First-principles data

crystal, space group, case, expt., method, remark, computed band gap [eV]
CoPt2Ni3, "Pmmm, #47", at 4 GPa, -, r2SCAN meta-GGA, -, 0.00
Cu4PtAl5, "P4/mmm, #123", -, -, HSE06 hybrid DFT, -, 0.00
MnFeCo3Ni3, Cccm, -1% biaxial strain in the (001) plane, -, r2SCAN meta-GGA, -, 0.00
Mg2Ga2S5, "P-3m1, #164", -1% biaxial strain in the (0001) plane, -, BEEF-vdW, -, 1.38
CsBiCl6, "R-3m, #166", -, -, PBE0, -, 2.59
Ca2Pd2Ag, "C2/c, #15", -, -, HSE12, -, 0.00
half-Heusler YNiBi, -, -, -, GW (G0W0@PBE), "doubtful: the step to a band edge, which was taken from another method's bands, may not hold here", 0.60
NaCaTlSn, F-43m, -, -, HSE06 hybrid DFT, -, 0.36
Hg2Cd6S7Se, "P3m1, #156", "+2% biaxial strain in the (11-20) plane, other dimensions held", -, DFT (PBEsol), doubtful: the gap is so narrow that the bands may be crossed or inverted, 0.12
ordered NaSe0.5S0.5, "P6_3mc, #186", -, -, DSH, -, 2.55
CoGeO3, Cmcm, on the lattice of MnGeO3, -, r2SCAN meta-GGA, -, 1.21
In2GaAl5N8, "Cm, #8", -, -, GW (G0W0@r2SCAN), -, 3.24
TiAlMo12, "P2/m, #10", -, -, DFT (PBEsol), -, 0.00
Cs2NiTeO6, "P-3m1, #164", -, -, evGW@r2SCAN, -, 4.96
Cd2Zn2Se3Te, "C2, #5", "+1% biaxial strain in the (001) plane, other dimensions held", -, HSE06 hybrid DFT, -, 1.62
rhombohedral LAO, "R-3c, #167", -1% biaxial strain in the (10-10) plane, "unstrained LaAlO3 (R-3c): band gap = 5.6 eV (single crystal, optical measurement)", LAK, -, 4.41